Calculated properties

When W3VS8 [Pmm2] is calculated with PBE+D3(BJ), the V/N is 17.1 A^3/atom.
We ran PBE on Ta₂RhCoAl₄ [R3̄m] (external pressure of 12 GPa) and found that its V/N is 14.0 A^3/atom.
When AlB2-type NbB2 [P6/mmm] is calculated with WC, the electronic density of states near the Fermi level (within about 0.2 eV) is 0.338 states/eV per atom and the ⟨v_F⟩ is 8.256 10⁵ m/s.
When C40 CrSi₂ [P6₂22] (uniaxial [0001] strain of +3%, laterally clamped) is calculated with PBEsol, the lowest zone-center optical phonon frequency (negative if imaginary) is 201.3 1/cm.
When Nb4AsP3 [Pmm2] is calculated with PBEsol, the enthalpy of formation is -1.01 eV atom⁻¹.
We ran r2SCAN+rVV10 on ordered W₀.₂₅Mo₀.₇₅S₂ [Pm] (remark: doubtful: it includes the strain energy of another functional's geometry) and found that its enthalpy of formation is -0.85 eV atom⁻¹.
We ran PBEsol+U on CuTlSn2P4 [I-4] (remark: doubtful: so small a gap may close between the k-points) and found that its calculated energy band gap is 0.05 eV.
We ran PBE on CoNiAl [P3m1] and found that its c-axis Drude plasma frequency is 4.406 eV, its directionally averaged resistivity–mean free path product is 9.647 10⁻¹⁶ Ω m², its ab-plane ρ × λ is 8.658 10⁻¹⁶ Ω m² and its ρ_0 × λ (∥ c) is 12.51 10⁻¹⁶ Ω m².
We ran PBEsol on MnNb2O6 [P42/mnm] (+1.6% uniaxial strain along [110]) and found that its V/N is 11.6 A^3/atom. In the lab, unstrained MnNb2O6 (Pbcn) shows a volume of 11.73 Å³/atom (diffraction).
When ordered Sn₀.₂Ge₀.₁Si₀.₇ [Cm] ((010) in-plane biaxial strain of +2%, no out-of-plane cell relaxation) is calculated with HSE06@PBE, the calculated direct gap E_g,dir is 1.099 eV.
When Mg₄H₇F [Amm2] is calculated with PBEsol, the lattice constant a is 6.028 Å, the b-axis lattice constant is 6.331 Å, the unit-cell edge length c is 6.395 Å, the density ρ is 1.677 g/cm^3, the average distance from each atom to its closest neighbor is 1.932 Å and the shortest H nearest-neighbour distance is 1.909 Å.
When Bi-IV ((001) biaxial strain, ε = +0.5%) is calculated with PBE, the lattice constant a is 11.62 Å, the b-axis lattice constant is 6.836 Å, the unit-cell edge length c is 6.610 Å, the density ρ is 10.57 g/cm^3, the average distance from each atom to its closest neighbor is 3.325 Å and the shortest Bi nearest-neighbour distance is 3.304 Å. When Bi (Cmce) is measured, a = 4.53, c = 4.87 Å (film, 1 layer, 295 K, STM, on the paper's own axes). When unstrained Bi (R-3m) is measured, the density is 9.7 g/cm³.
When rock salt InN is calculated with rev-vdW-DF2, the enthalpy of formation is 0.15 eV atom⁻¹. As measured, InN (P63mc) has a formation enthalpy of -4.8 kcal/mol (298 K).
When rock salt YP [Fm3̄m] is calculated with vdW-DF2, the calculated energy band gap is 0.00 eV. In experiments on it, the band gap is 1.0 eV.
We ran PBEsol on D022 MoAl₃ ([110] axis strained uniaxially by -0.8%) and found that its electronic density of states near the Fermi level (within about 0.2 eV) is 0.741 states/eV per atom, its ⟨v_F⟩ is 3.233 10⁵ m/s, its E_strained − E_unstrained is 0.903 meV/atom and its σ (uniaxial, tension positive) is -2.413 GPa.
When ZrTeO₄ [Cmmm] is calculated with SevenNet-l3i5 (machine-learned potential), the enthalpy of formation is -2.03 eV atom⁻¹.
When C15 TiCo₂ [Fd3̄m] is calculated with PBEsol, the V/N is 11.7 A^3/atom. In experiments on TiCo2 (Fd-3m), the volume is 12.55 Å³/atom (diffraction).
We ran PBE on ordered K₀.₅Li₀.₅S [P3m1] (remark: doubtful: it includes the strain energy of another functional's geometry) and found that its enthalpy of formation is -0.80 eV atom⁻¹.
We ran PET-OMat-S (machine-learned potential) on NbPt₂Te₆ [C2/m] (remark: doubtful: it includes the strain energy of another functional's geometry) and found that its enthalpy of formation is -0.29 eV atom⁻¹.
When Mg₃Cu₅ [C222] ([001] axis strained uniaxially by +2%) is calculated with PBEsol, the V/N is 14.0 A^3/atom.
We ran r2SCAN on GaSb and found that its V/N is 28.8 A^3/atom.
When IrNi₇Si₈ [Cm] (external pressure of 4 GPa) is calculated with PW91, the electronic density of states near the Fermi level (within about 0.4 eV) is 0.278 states/eV per atom.
We ran GLLB-SC on Mo4SeTe7 [P3m1] (-1% uniaxial strain along [1-100]) (remark: doubtful) and found that its conduction-band effective mass is 0.80 mₑ.
We ran HSE06 on beta-GaSe [P63/mmc] and found that its calculated energy band gap is 1.76 eV. As measured, GaSe (P63/mmc) has a band gap of 2.0 eV.